Simulation summary

zirconium disulphide, neutral sulfur vacancy defect (VS) in a sheet, 36-atom supercell
functional: DFT (PBE)
workfunction: 5.2 eV

Ge5C3 [Pmm2]
functional: r2SCAN meta-GGA
density of states N(E) averaged over approximately E_F ± 0.4 eV: 0.099 states/eV per atom

Si2CGe [R3m, No. 160], neutral antisite silicon on the germanium sublattice (SiGe) (site 1 of 2), 32-atom supercell
functional: DFT (PBEsol)
average nearest-neighbor outward relaxation at the defect site: -0.036 angstrom
largest host-atom relaxation distance: 0.037 angstrom

ordered InAs0.5P0.5 [P3m1, No. 156]
functional: DFT (PBEsol)
V/N: 27 A^3/atom

Zn3SSe2 [P6_3mc, No. 186], (10-10) face, film thickness 10.3 Å
functional: DFT (PBE)
IP: 5.7 eV

wurtzite zinc monoselenide, (10-10) face, film thickness 3.4 Å
functional: HSE06@PBE
electron affinity: 3.1 eV
lab value: ZnSe (F-43m): electron affinity 4.09 eV (300 K)

auricupride (AuCu3), (111) face, film thickness 6.4 Å
functional: DFT (PBEsol)
workfunction: 5.0 eV

Sb2Se2Te [R-3m]
functional: PBE+D3(BJ)
V/N: 28 A^3/atom
lab value: Sb2Se2Te (R3m): volume 28.79 Å³/atom (diffraction)

NaMgAs [P4/nmm, No. 129], neutral arsenic self-interstitial (As_{i}), 48-site supercell, all Δμ = 0 relative to the elemental phases
functional: DFT (PBEsol)
remark: doubtful
defect formation energy: 1.9 eV

ordered RuGe0.25Si0.75 [R3, No. 146], neutral germanium vacancy defect (VGe), 32-atom supercell
functional: r2SCAN meta-GGA
average nearest-neighbor outward relaxation at the defect site: -0.066 angstrom
largest host-atom relaxation distance: 0.140 angstrom

ordered W0.5Mo0.5Si2 [C2/m, No. 12], (100) face, film thickness 7.8 Å
functional: PET-OMAD-S (machine-learned potential)
surface energy σ: 2.4 J/m²

In3P2As [P-3m1]
functional: r2SCAN meta-GGA
density of states N(E) averaged over approximately E_F ± 0.4 eV: 0.428 states/eV per atom

LaYSc2O6 [I-42m, No. 121]
functional: MACE-MPA-0 (machine-learned potential)
V/N: 13 A^3/atom

TaAsCl [R3m, No. 160], two-dimensional (2D) nanosheet, 3 layers thick
functional: PBE+D3(BJ)
cleavage energy E_cl: 0.6 J/m²

ZnSiN2 [R3m]
functional: PET-OMAD-S (machine-learned potential)
V/N: 10 A^3/atom

YGa2 [P6/mmm, No. 191]
functional: DFT (PBE)
a-axis length: 4.235 angstrom
lattice parameter c: 4.108 angstrom
lab value: a = 4.211, c = 4.112 Å (diffraction)

In2Ga2PAs3 [R3m, No. 160], neutral indium vacancy defect (VIn) (next to 3 As and 1 P), 32-atom supercell
functional: DFT (PBE)
remark: doubtful
total magnetic moment per cell: 0.961 μB
maximum atom-resolved spin moment: 0.244 μB

InGa3C3 [P-6m2], (11-20) surface, 3.4 Å film
functional: DFT (PBEsol)
electron affinity: 4.2 eV

Al4AsSb3 [Cm], neutral Al vacancy (site 4 of 4), 32-atom cell
functional: DFT (PBEsol)
remark: doubtful
total magnetic moment per cell: 0.065 μB
maximum atom-resolved spin moment: 0.010 μB

wurtzite cadmium monosulfide [P6_3mc, No. 186], (11-20) face, film thickness 6.3 Å
functional: HSE06@PBE
electron affinity: 3.9 eV
lab value: CdS (P63mc): electron affinity 4.5 eV (approximate value)

TaVP2 [Imm2, No. 44], (100) face, film thickness 8.1 Å
functional: DFT (PBE)
average nearest-neighbor distance ⟨d_NN⟩: 2.389 angstrom
film thickness t from the outermost nuclear positions: 6.565 angstrom
minimum nearest-neighbour distance: 2.240 angstrom

HfSnO4 [Cmmm], (010) surface, 10.3 Å film
functional: DFT (PBE)
theoretical smallest direct gap: 1.344 eV

LiCrS2 [C2/m], neutral Cr vacancy, 32-atom cell
functional: DFT (PBEsol)
average nearest-neighbor outward relaxation at the defect site: 0.026 angstrom
largest host-atom relaxation distance: 0.194 angstrom

yttrium orthotantalate [I-4m2, No. 119], (100) face, film thickness 6.0 Å
functional: HSE06@PBE
theoretical E_g: 3.5 eV
lab value: bulk YTaO4 (phase not stated): optical gap 5.0 eV (luminescence excitation spectrum)

BiSbSe2I2 [Pmc21]
functional: PET-OMAD-S+D3(BJ) (machine-learned potential)
K_0: 31 GPa

elemental ruthenium [Fm-3m, No. 225], (001) face, film thickness 13.1 Å
functional: DFT-LDA
density of states N(E) averaged over approximately E_F ± 0.2 eV: 1.304 states/eV per atom

B20 manganese silicide [P2_13, No. 198], (001) face, film thickness 8.9 Å
functional: DFT (PBEsol)
average nearest-neighbor distance ⟨d_NN⟩: 2.311 angstrom
film thickness t from the outermost nuclear positions: 7.538 angstrom
minimum nearest-neighbour distance: 2.273 angstrom

ordered GaTe0.5S0.5, two-dimensional (2D) nanosheet
functional: r2SCAN meta-GGA
remark: doubtful
IP: 5.1 eV

sodium magnesium trifluoride [Pnma, No. 62], (001) face, film thickness 5.4 Å
functional: DFT (PBEsol)
electron affinity: 2.1 eV

Cr5P4I4 [P3m1, No. 156], bromine-for-iodine substitution (BrI) (3-fold site), 1/8 substitution
functional: MACE-MPA-0 (machine-learned potential)
substitution energy: -0.7 eV

zinc blende Si0.5Ge0.5, (110) face, 3.9 Å film with H-terminated surfaces
functional: DFT (PBEsol)
IP: 5.0 eV

ReFe3 [P6_3/mmc, No. 194]
functional: DFT (PBEsol)
density of states N(E) averaged over approximately E_F ± 0.2 eV: 1.003 states/eV per atom